Formula & Space group & Case & Theory & Remark & Result & experimental value \\
\hline
ordered Ge$_{0.75}$Si$_{0.25}$ & P3m1 & +2.4% [1$\bar{1}$00] uniaxial strain, lateral dimensions fixed & PBE & - & energy relative to the unstrained cell 5.483 meV/atom; uniaxial stress, positive in tension 3.191 GPa & - \\
CuAs$_2$ & Pnnm & - & PBE & - & density of states within about 0.2 eV of the Fermi level 0.432 states/eV per atom & - \\
AlSc$_5$GaN$_7$ & Cm & - & PBEsol & - & calculated smallest direct gap 1.042 eV & - \\
AuCoIn & P63/mmc & - & revPBE & - & calculated band gap 0.0 eV & - \\
GaAsP$_2$Se$_6$ & P2$_1$ & biaxially strained by +2% in the (100) plane & PBE0@PBE & - & calculated band gap 1.7 eV & - \\
ordered Sn$_{0.5}$Si$_{0.5}$C & R3m & - & PBE+D3 & - & bulk modulus 133 GPa & - \\
ordered GaSe$_{0.75}$S$_{0.25}$ & P3m1 & - & PBE+D3(BJ) & without LO-TO splitting & top optical phonon 324 cm⁻¹ & GaSe0.75S0.25 (alloy, P-6m2): highest zone-centre phonon 324.9 cm⁻¹ (300 K, Raman scattering) \\
Cd$_5$ZnS$_2$Se$_4$ & P3m1 & - & PBE+D3 & - & hole mass (harmonic mean over directions) 0.312 m_e & - \\